Calculated properties

crystal & space group & case & experiment & method & V/N [A^3/atom] \\
\hline
Sr4PbSe5 & I4/m & - & - & LDA & 28.6 \\
AgCd₂AlSe₄ & I4̄, #82 & at 2 GPa & - & LDA & 24.6 \\
NiZnTe & F-43m & - & - & WC & 17.3 \\
In₅GaP₄Sb₂ & C222, #21 & +0.5% uniaxial strain along [010] & - & SG4 & 27.1 \\
BeAl₂Te₄ & I4̄, #82 & - & - & PBEsol & 28.1 \\
BiTeF & P6₃mc, #186 & - & - & r2SCAN & 27.9 \\
PdPt₂Cu & P4/mmm, #123 & - & - & HISS & 14.2 \\
scheelite-type ZrGeO₄ & - & -1.5% biaxial strain in the (001) plane & unstrained ZrGeO4 (I41/a): volume = 10.41 Å³/atom (diffraction) & HSE06 & 10.2 \\